CaO5Te2 (space group P2_1/c, no. 14) / PBE / volume per atom: 18.2 Å³ per atom; vs observed: volume 16.87 Å³/atom (293 K, diffraction)
ferroelectric LiNbO3 / PBEsol / volume per atom: 10.5 Å³ per atom; vs observed: volume 10.62 Å³/atom (293 K, diffraction)
FeB-type PtY (space group Pnma, no. 62) / PET-OMATPES (a learned potential that was trained on r²SCAN), at its own relaxed structure and not DFT's / volume per atom: 22.1 Å³ per atom
orthorhombic BH4Li / r²SCAN+D3 / volume per atom: 8.1 Å³ per atom